Computed values

Cr₂NbSe₆ [C2/m] was studied in r2SCAN+rVV10, where its cell volume per atom equals 21.9 Å^3/atom. Within r2SCAN+rVV10, La4Se3S [Cmmm] is found to have a cell volume per atom of 27.4 Å^3/atom. Dy₆Zn₂₃ [Fm3̄m] was studied in r2SCAN, where its cell volume per atom equals 17.0 Å^3/atom. GdSiBr [P-3m1] was studied in r2SCAN+rVV10, where its cell volume per atom equals 24.9 Å^3/atom. BaCaCr₂O₈ [P3̄m1] was studied in r2SCAN, where its cell volume per atom equals 17.3 Å^3/atom. Within r2SCAN, Al₃NNb₃ [Fd3̄m] is found to have a cell volume per atom of 14.3 Å^3/atom. Within r2SCAN, BaBiMgF7 [P21/c] is found to have a cell volume per atom of 14.6 Å^3/atom. Within r2SCAN, B₆Sc₂Ta [P6/mmm] is found to have a cell volume per atom of 9.6 Å^3/atom. ZrCo6As4 [P-6m2] was studied in r2SCAN, where its cell volume per atom equals 13.0 Å^3/atom. Within r2SCAN, CaLa₃Mg₂ [P4/mmm] is found to have a cell volume per atom of 34.5 Å^3/atom. CoMnO₁₂P₄ [C2/c] was studied in r2SCAN+U, where its cell volume per atom equals 12.2 Å^3/atom. Within r2SCAN, BaCoIn₃ [Pm3̄m] is found to have a cell volume per atom of 25.8 Å^3/atom. BaFRhSb [P4/nmm] was studied in r2SCAN, where its cell volume per atom equals 22.9 Å^3/atom. Ca2YWO6 [P21/c] was studied in r2SCAN+U, where its cell volume per atom equals 13.0 Å^3/atom. Within r2SCAN, IrY₃ [Cmcm] is found to have a cell volume per atom of 27.3 Å^3/atom. CuGdRu [Imma] was studied in r2SCAN, where its cell volume per atom equals 17.1 Å^3/atom. Within r2SCAN, Ag₂LaY [P4/mmm] is found to have a cell volume per atom of 25.6 Å^3/atom. Sc5Pt4Cu [P4/mmm] was studied in r2SCAN, where its cell volume per atom equals 17.6 Å^3/atom. BFe₆Ga₂ [P6̄2m] was studied in r2SCAN, where its cell volume per atom equals 11.6 Å^3/atom. CsS₄SbSi [P2₁/m] was studied in r2SCAN+rVV10, where its cell volume per atom equals 27.7 Å^3/atom. Within r2SCAN, Ni₇Si₃ [C2/m] is found to have a cell volume per atom of 10.6 Å^3/atom. PtScSi₂ [Cmcm] was studied in r2SCAN, where its cell volume per atom equals 16.6 Å^3/atom. Within r2SCAN, Cs₂F₁₂KPd₃ [C2] is found to have a cell volume per atom of 17.4 Å^3/atom. In experiments on C4H12CaO10 (P-1), the volume is 9.00 Å³/atom (298 K, diffraction). C₄H₁₂CaO₁₀ [P1̄] was studied in r2SCAN+rVV10, where its cell volume per atom equals 8.5 Å^3/atom.